DFT results

r²SCAN+rVV10 gives BaTm2ZnO5 in Pnma a lattice constant a of 12.126 Å, a lattice constant b of 5.622 Å and a lattice constant c of 6.935 Å. Measurements on it find a = 12.258, b = 5.684, c = 7.01 Å (diffraction, on the paper's own axes).
revTPSS predicts that titanite-type CaSi$_{2}$O$_{5}$ has an energy of formation of -2.94 eV/atom. Measurements on CaSi2O5 (P-1) find a formation enthalpy of -2483 kJ/mol, or -3.217 eV per atom (by high-temperature oxide melt calorimetry).